First-principles data

Cs2SeCl4Br2 (I4/mmm)
functional: PET-OMat-S+D3(BJ) (machine-learned potential)
incompressibility: 12 GPa

SrBa2TeS2 (Cm, No. 8)
functional: TM
remark: doubtful: it includes the strain energy of another functional's geometry
E$_{mix}$ (ref. Ba$_{2}$SrS$_{3}$ and Ba$_{2}$SrTe$_{3}$, both P$\bar{3}$m1): 50.33 meV/atom

SrSe$_{3}$ (P$\bar{4}$2$_{1}$m)
functional: DFT-PBEsol
remark: doubtful
average high-frequency dielectric constant: 10.81
n$_{avg}$ (long-wavelength limit, mean over directions): 3.288

Ti2SSeTe2 (P3m1, No. 156), (0001) biaxial strain, ε = -3.6%
functional: vdW-DF-C09
remark: without LO-TO splitting
ω$_{max}$(Γ): 375 cm⁻¹

1T-TiS2 (P-3m1), +2% uniaxial strain along [11-20]
functional: vdW-DF3-opt1
cell volume per atom: 19 A^3/atom
lab value: unstrained TiS2 (P-3m1): volume 19.14 Å³/atom (diffraction)

WMo2Cr (F-43m)
functional: DFT (LDA)
lowest q = 0 optical phonon frequency ν$_{opt}$ (minus sign if imaginary): 188.1 cm⁻¹

BaS$_{2}$ (Immm)
functional: DFT-PBEsol
cell volume per atom: 29 A^3/atom
lab value: BaS2 (C2/c): volume 29.04 Å³/atom (diffraction)

Ca$_{4}$SnPbTe$_{6}$ (C2/m)
functional: DFT-PBEsol
static dielectric constant: 29

TiRhNi$_{2}$ (I4/mmm)
functional: DFT-PBEsol
magnetization M: 0.2 Bohr magnetons per atom

Cu$_{2}$Zn$_{4}$AlSi (P$\bar{6}$m2)
functional: DFT-r2SCAN
crystallographic density D$_{x}$: 6.451 g/cm³
mean nearest-neighbour (NN) spacing: 2.461 Å
unit cell dimension a: 4.119 Å
c lattice constant: 7.772 Å
average nearest-neighbor distance at the 11-coordinate Cu site: 2.601 Å

Al3InAs4 (P-43m), at 3 GPa
functional: DFT-PBEsol
static dielectric constant: 12

Ca$_{3}$Sb$_{2}$S$_{4}$Te$_{2}$ (R$\bar{3}$m), +1.5% biaxial strain in the (0001) plane
functional: HSE06+D3(BJ)
lowest q = 0 optical phonon frequency ν$_{opt}$ (minus sign if imaginary): 29.19 cm⁻¹

InGa5Se5S (Cm), at 4 GPa
functional: r²SCAN+D3(BJ)
unit cell dimension a: 15.37 Å
b-axis length: 3.698 Å
c lattice constant: 11.44 Å
crystallographic density D$_{x}$: 5.467 g/cm³
mean nearest-neighbour (NN) spacing: 2.399 Å
shortest center-to-vertex distance in the Se coordination polyhedron: 2.415 Å

L11-ordered AuCu
functional: WC
remark: doubtful: it includes the strain energy of another functional's geometry
heat of formation: 0.1 eV atom⁻¹
lab value: AuCu (phase not stated): formation enthalpy -4.46 kcal/mol, or -0.0967 eV/atom (298.15 K)

Ca2Tl3Al (Cm)
functional: MACE-MPA-0 (machine-learned potential)
remark: without LO-TO splitting
ω$_{max}$(Γ): 215 cm⁻¹

La$_{2}$AlInO$_{6}$ (R$\bar{3}$)
functional: HSE06+BSE
n$_{BSE}$(589 nm): 2.144